MnAu₂Ga [Fm-3m, #225] by DFT (r2SCAN) -> formation energy per atom -0.24 eV per atom
CaBi₂O₄ [Fd-3m, #227] by MACE-MPA-0+D3(BJ) (machine-learned potential) -> isotropic aggregate VP 4.529 km/s, speed of sound (shear waves, polycrystal) 2.022 km/s, elastic Debye temperature θD 261.1 K
CH₆BF₄N₃ [R3m, #160], at 2 gigapascals by PET-OMat-S+D3(BJ) (machine-learned potential) -> V/N 8.3 Å³/atom [lab value: CH6BF4N3 (R3m) at ambient pressure: volume = 9.73 Å³/atom (diffraction)]
Pb₂SnHgTe₄ [P2/m, #10] by hybrid DFT (HSE06) -> calculated energy band gap 0.00 eV